Calculated properties

BaSr2MgTe4 (space group P2/m) by r²SCAN -> volume 36.7 Å3/atom
orthorhombic BaSrCa₂Ge₂ (space group Pmn2₁) by r²SCAN -> volume 32.0 Å3/atom
MgAcGeBr (space group R-3m) by r2SCAN+D3(BJ)-ATM -> volume 30.8 Å3/atom
rhombohedral Bi₃SbSe₆ (space group R3m) by HSE06+D3(BJ) -> volume 26.8 Å3/atom
hexagonal NaAlAsH (space group P6₃mc), -1% uniaxial strain along [11-20] by WC -> volume 18.4 Å3/atom
ZrCr2Mn (space group F-43m) by LAK -> volume 14.1 Å3/atom
orthorhombic In₅P₄As (space group Imm2) by GFN1-xTB (tight binding) -> volume 26.9 Å3/atom
tetragonal Ti₄Ni₄In₂BiSb (space group I4̄) by HSE -> volume 17.3 Å3/atom
hexagonal LaCuO₂ (space group P6₃/mmc) by PET-MAD-S 1.6+D3(BJ) (machine-learned potential) -> volume 17.8 Å3/atom; vs measured: LaCuO2 (R-3m): volume 18.10 Å³/atom (diffraction)
rhombohedral Ti₂Co₃Cu (space group R3̄m) by SevenNet-l3i5 (machine-learned potential) -> volume 12.7 Å3/atom
tetragonal Ta₂Ni₄Al₃Ga₃ (space group I4/mmm) by HSE -> volume 13.3 Å3/atom
orthorhombic Cu₂HgSiSe₂S₂ (space group Fmm2) by GAM -> volume 22.8 Å3/atom
LiMgPdSn-type TiFeCoAl by PET-OMAD-S (machine-learned potential) -> volume 11.8 Å3/atom
Ni4Al3In5 (space group P-43m) by MS1 -> volume 17.7 Å3/atom
L10 VPt, +3% biaxial strain in the (100) plane by r²SCAN -> volume 14.7 Å3/atom; vs measured: unstrained VPt (P4/mmm): volume 14.08 Å³/atom (diffraction)
hexagonal KBaSb (space group P6₃/mmc) by MN15 -> volume 39.7 Å3/atom